Computed values

Formula, Symmetry, System, measured, Functional, Remark, Result
YScInAlO6, R3, +1.5% uniaxial strain along [1-100], -, PBE, -, lattice constant c 14.23 Å; density 5.085 g/cm³; mean distance to the nearest neighbour 2.024 Å; shortest distance from O to its first shell of neighbours 1.948 Å; longest distance from O to its first shell of neighbours 2.414 Å; mean transverse strain -0.521 %
PbGe2C, "R3m, No. 160", -0.8% biaxial strain in the (11-20) plane, -, PBEsol, -, lattice constant c 18.96 Å; density 7.417 g/cm³; mean distance to the nearest neighbour 2.170 Å; shortest distance from C to its first shell of neighbours 1.966 Å; longest distance from C to its first shell of neighbours 1.966 Å; strain normal to the (11-20) plane 0.455 %
MnSe, "R-3m, No. 166", -1% biaxial strain in the (11-20) plane, unstrained MnSe (Fm-3m): density 5.55 g/cm³ (288 K), PBEsol, -, lattice constant c 9.049 Å; density 6.064 g/cm³; mean distance to the nearest neighbour 2.621 Å; shortest distance from Mn to its first shell of neighbours 2.621 Å; longest distance from Mn to its first shell of neighbours 2.645 Å; strain normal to the (11-20) plane 0.799 %
GaAl2Sb3, "P3m1, No. 156", +2.4% biaxial strain in the (10-10) plane, -, PBEsol, -, lattice constant c 10.90 Å; density 4.507 g/cm³; mean distance to the nearest neighbour 2.672 Å; shortest distance from Sb to its first shell of neighbours 2.666 Å; longest distance from Sb to its first shell of neighbours 2.717 Å; strain normal to the (10-10) plane -1.534 %
Cs6AuCuO2, "P-6m2, No. 187", +1% biaxial strain in the (0001) plane, -, PBEsol, doubtful, lattice constant c 6.950 Å; strain normal to the (0001) plane -0.198 %
t-LaVO4, -, +2% biaxial strain in the (100) plane, "unstrained LaVO4 (I41/amd): a = 7.458, c = 6.542 Å (X-ray diffraction)", PBE, -, lattice constant c 6.697 Å; density 4.404 g/cm³; mean distance to the nearest neighbour 1.855 Å; shortest distance from V to its first shell of neighbours 1.731 Å; longest distance from V to its first shell of neighbours 1.738 Å; strain normal to the (100) plane -1.186 %
SnZnS2, "R3m, No. 160", -, -, rev-vdW-DF2, doubtful, lattice constant c 23.31 Å
anti-CdCl2-type Cs2O, "R-3m, No. 166", +2.4% biaxial strain in the (0001) plane, "unstrained Cs2O (R-3m): a = 4.256, c = 18.99 Å (X-ray powder diffraction)", r²SCAN, doubtful: two programs disagree under PBEsol, lattice constant c 19.64 Å; strain normal to the (0001) plane -3.171 %
Hg2SeS, "P-4m2, No. 115", -2.4% biaxial strain in the (100) plane, -, LDA, -, lattice constant c 5.821 Å; density 8.214 g/cm³; mean distance to the nearest neighbour 2.543 Å; shortest distance from Hg to its first shell of neighbours 2.522 Å; longest distance from Hg to its first shell of neighbours 2.612 Å; strain normal to the (100) plane 2.644 %
SnO, "Pmn21, No. 31", -, -, rev-vdW-DF2, doubtful, lattice constant c 3.860 Å
Sn6GeSi9, R3m, -0.5% uniaxial strain along [11-20], -, PBE, -, lattice constant c 82.43 Å; density 4.139 g/cm³; mean distance to the nearest neighbour 2.474 Å; shortest distance from Si to its first shell of neighbours 2.361 Å; longest distance from Si to its first shell of neighbours 2.586 Å; mean transverse strain 0.108 %
W7Nb, "P-4m2, No. 115", +0.8% uniaxial strain along [100], -, PBEsol, -, lattice constant c 5.029 Å; density 17.69 g/cm³; mean distance to the nearest neighbour 2.597 Å; shortest distance from W to its first shell of neighbours 2.514 Å; longest distance from W to its first shell of neighbours 3.116 Å; mean transverse strain -0.165 %
Cs2CdPbBr6, P4/mmm, -1.5% biaxial strain in the (100) plane, -, r²SCAN, -, lattice constant c 11.17 Å; density 4.746 g/cm³; mean distance to the nearest neighbour 3.010 Å; shortest distance from Cd to its first shell of neighbours 2.642 Å; longest distance from Cd to its first shell of neighbours 2.919 Å; strain normal to the (100) plane 0.641 %
β-Si3N4, "P63/m, No. 176", +3.6% uniaxial strain along [11-20], "unstrained Si3N4 (β, P63/m): a = 7.595, c = 2.902 Å (X-ray diffraction), density 3200 kg/m³, or 3.2 g/cm³", PBEsol, -, lattice constant c 2.900 Å; density 3.126 g/cm³; mean distance to the nearest neighbour 1.742 Å; shortest distance from N to its first shell of neighbours 1.736 Å; longest distance from N to its first shell of neighbours 1.763 Å; mean transverse strain -0.968 %
RuNiGe4, "R-3m, No. 166", +1% biaxial strain in the (10-10) plane, -, r²SCAN, -, lattice constant c 20.40 Å; density 7.717 g/cm³; mean distance to the nearest neighbour 2.475 Å; shortest distance from Ni to its first shell of neighbours 2.462 Å; longest distance from Ni to its first shell of neighbours 2.495 Å; strain normal to the (10-10) plane -1.317 %
TaNbCo6, P-6m2, +0.75% uniaxial strain along [11-20], -, PBE, -, lattice constant c 4.139 Å; density 10.85 g/cm³; mean distance to the nearest neighbour 2.482 Å; shortest distance from Ta to its first shell of neighbours 2.582 Å; longest distance from Ta to its first shell of neighbours 2.602 Å; mean transverse strain -0.204 %
Mg2SiO4, "P-3m1, No. 164", +1.5% biaxial strain in the (10-10) plane, "unstrained Mg2SiO4 (orthorhombic, Pnma): density 3.21 g/cm³ (298 K)", PBEsol, -, lattice constant c 4.862 Å; density 3.126 g/cm³; mean distance to the nearest neighbour 1.779 Å; shortest distance from Mg to its first shell of neighbours 2.067 Å; longest distance from Mg to its first shell of neighbours 2.252 Å; strain normal to the (10-10) plane -1.123 %
β-quartz SiO2, -, -3% biaxial strain in the (10-10) plane, "unstrained SiO2 (β-quartz, P6222): a = 5.01, c = 5.47 Å (high-temperature phase), density 2.53 g/cm³", PBEsol, -, lattice constant c 5.399 Å; density 2.474 g/cm³; mean distance to the nearest neighbour 1.606 Å; shortest distance from O to its first shell of neighbours 1.601 Å; longest distance from O to its first shell of neighbours 1.611 Å; strain normal to the (10-10) plane 3.091 %
WO2Cl, P4/mmm, -, -, LDA, "doubtful: the k-mesh, or the interpolation on it, may be too coarse", lattice constant c 4.768 Å; shortest distance from Cl to its first shell of neighbours 2.384 Å; longest distance from Cl to its first shell of neighbours 2.384 Å
Fe5Pt3Ni2, P4/mmm, -3% biaxial strain in the (100) plane, -, PBEsol, -, lattice constant c 17.41 Å; density 13.61 g/cm³; mean distance to the nearest neighbour 2.495 Å; shortest distance from Ni to its first shell of neighbours 2.432 Å; longest distance from Ni to its first shell of neighbours 2.696 Å; strain normal to the (100) plane 2.453 %
pre-perovskite PbTiO3, "I4/m, No. 87", -1% biaxial strain in the (110) plane, "unstrained PbTiO3 (I4/m): a = 12.385, c = 3.82 Å (293 K, synchrotron powder diffraction); unstrained PbTiO3 (tetragonal, P4mm): density 7.95 g/cm³ (single crystal, 293 K)", PBEsol, -, lattice constant c 3.735 Å; density 7.046 g/cm³; mean distance to the nearest neighbour 1.913 Å; shortest distance from Pb to its first shell of neighbours 2.242 Å; longest distance from Pb to its first shell of neighbours 2.557 Å; strain normal to the (110) plane 0.715 %
La2I3Br3, P-6, -2% biaxial strain in the (11-20) plane, -, PBEsol, -, lattice constant c 4.446 Å; density 5.635 g/cm³; mean distance to the nearest neighbour 3.137 Å; shortest distance from I to its first shell of neighbours 3.238 Å; longest distance from I to its first shell of neighbours 4.155 Å; strain normal to the (11-20) plane 2.303 %
ScAlN2, "P4/mmm, No. 123", +0.8% biaxial strain in the (100) plane, -, PBEsol, -, lattice constant c 4.344 Å; density 4.132 g/cm³; mean distance to the nearest neighbour 2.150 Å; shortest distance from Sc to its first shell of neighbours 2.150 Å; longest distance from Sc to its first shell of neighbours 2.172 Å; strain normal to the (100) plane -0.312 %
Pb2FeNbO6, "P4/mmm, No. 123", +1% biaxial strain in the (100) plane, "unstrained PbNb0.5Fe0.5O3 (alloy, rhombohedral perovskite, R3m): density 8.47 g/cm³ (ceramic, 298 K, X-ray density, X-ray diffraction)", PBE, -, lattice constant c 8.285 Å; density 8.281 g/cm³; mean distance to the nearest neighbour 2.132 Å; shortest distance from Pb to its first shell of neighbours 2.683 Å; longest distance from Pb to its first shell of neighbours 3.081 Å; strain normal to the (100) plane -0.667 %
Mg2PBr, "R3m, No. 160", -2% biaxial strain in the (11-20) plane, -, PBE, -, lattice constant c 20.99 Å; density 2.396 g/cm³; mean distance to the nearest neighbour 2.494 Å; shortest distance from Mg to its first shell of neighbours 2.384 Å; longest distance from Mg to its first shell of neighbours 2.482 Å; strain normal to the (11-20) plane 1.433 %
HgS, "P63mc, No. 186", -1.5% biaxial strain in the (10-10) plane, "unstrained HgS (red, P3121): density 8.09 g/cm³ (298 K)", PBEsol, -, lattice constant c 13.39 Å; density 7.660 g/cm³; mean distance to the nearest neighbour 2.537 Å; shortest distance from S to its first shell of neighbours 2.536 Å; longest distance from S to its first shell of neighbours 2.550 Å; strain normal to the (10-10) plane 1.783 %
La2CoIn5Ga5, "I-4m2, No. 119", -0.5% biaxial strain in the (100) plane, -, PBE, -, lattice constant c 29.87 Å; density 6.796 g/cm³; mean distance to the nearest neighbour 2.770 Å; shortest distance from In to its first shell of neighbours 2.780 Å; longest distance from In to its first shell of neighbours 3.210 Å; strain normal to the (100) plane 0.412 %
NbRu3O8, R-3, -2.4% uniaxial strain along [1-100], -, PBE, -, lattice constant c 8.618 Å; density 7.311 g/cm³; mean distance to the nearest neighbour 2.004 Å; shortest distance from Nb to its first shell of neighbours 2.014 Å; longest distance from Nb to its first shell of neighbours 2.041 Å; mean transverse strain 0.777 %
Fe, "I4/mmm, No. 139", -1% biaxial strain in the (100) plane, unstrained Fe (cubic): density 7.9 g/cm³, PBE, -, lattice constant c 3.644 Å; density 8.769 g/cm³; mean distance to the nearest neighbour 2.394 Å; shortest distance from Fe to its first shell of neighbours 2.394 Å; longest distance from Fe to its first shell of neighbours 2.494 Å; strain normal to the (100) plane 0.231 %
YLuAl2O6, "P-3m1, No. 164", -0.8% biaxial strain in the (10-10) plane, -, PBE, -, lattice constant c 11.43 Å; density 5.866 g/cm³; mean distance to the nearest neighbour 1.935 Å; shortest distance from Y to its first shell of neighbours 2.247 Å; longest distance from Y to its first shell of neighbours 2.255 Å; strain normal to the (10-10) plane 0.819 %
Ba2SnTiO6, "P4/mmm, No. 123", +3% uniaxial strain along [100], -, PBE, -, lattice constant c 8.139 Å; density 6.317 g/cm³; mean distance to the nearest neighbour 2.192 Å; shortest distance from Ti to its first shell of neighbours 1.955 Å; longest distance from Ti to its first shell of neighbours 2.121 Å; mean transverse strain -0.716 %
Sc2BiFeO6, "R3, No. 146", +1.5% biaxial strain in the (11-20) plane, -, PBEsol, -, lattice constant c 14.43 Å; density 6.091 g/cm³; mean distance to the nearest neighbour 2.044 Å; shortest distance from Bi to its first shell of neighbours 2.352 Å; longest distance from Bi to its first shell of neighbours 2.386 Å; strain normal to the (11-20) plane -1.348 %